Simulation summary

MACE-MPA-0 (machine-learned potential) run on cubic Li₃As in Pm3̄m, no. 221 finished: average volume per atom = 15.6 Å3/atom; vs measured: Li3As (P63/mmc): volume = 16.27 Å³/atom (diffraction)